Simulation summary

Nb10PtAu (P-1); HSE06; density of states N(E) averaged over approximately E<sub>F</sub> ± 0.4 eV: 0.671 states/eV per atom; alloy formation enthalpy from the C2/m parent compounds Nb<sub>5</sub>Pt and Nb<sub>5</sub>Au: 2.970 meV/atom
beta-gallium telluride, substitutional S on the Te site (S<sub>Te</sub>), substituted fraction x = 1/16; M08-HX; calculated widest band gap in the vicinity of the Fermi level: 3.029 eV; calculated HOMO-LUMO energy gap ΔE<sub>HL</sub>: 3.029 eV [lab value: GaTe (P63/mmc): smallest direct gap 1.45 eV (film, optical transmission)]
β′-Mg<sub>9</sub>Si<sub>5</sub>, substitutional Pt on the Si site (Pt<sub>Si</sub>) (site 3 of 3), substituted fraction x = 1/10; r2SCAN+rVV10; density of states N(E) averaged over approximately E<sub>F</sub> ± 0.4 eV: 0.228 states/eV per atom
Pd<sub>3</sub>B (Pnma), substitutional Cu on the Pd site (Cu<sub>Pd</sub>) (13-fold site), substituted fraction x = 1/24; PBEsol; density of states N(E) averaged over approximately E<sub>F</sub> ± 0.4 eV: 0.383 states/eV per atom
InAsF<sub>6</sub>(11-20) surface (R-3), 3.8 Å thick; r2SCAN; average nearest-neighbor distance: 1.868 angstrom; film thickness t from the outermost nuclear positions: 2.443 angstrom; min. internuclear distance: 1.737 angstrom
BaMnF4 (Cmc21), Cr substituting for Mn, 1 in 4; HSE06 (remark: not the ground state); lattice constant a: 4.174 angstrom; lattice parameter b: 15.26 angstrom; lattice parameter c: 6.098 angstrom; ⟨d⟩ from the doped site to its 6 NNs: 2.131 angstrom; relative change in mean atomic volume: -0.288 %
zinc germanium nitride (R3m), neutral Ge vacancy defect (Vac<sub>Ge</sub>), 28-atom supercell, referenced to the pure elements; PBEsol+D3 (remark: doubtful: it includes the strain energy of another functional's geometry); energy of formation: 5.30 eV
ordered InSbS<sub>1.5</sub>Te<sub>1.5</sub> (Pm); SevenNet-0 (machine-learned potential) (remark: doubtful: it includes the strain energy of another functional's geometry); formation energy from the elements: -0.28 eV/atom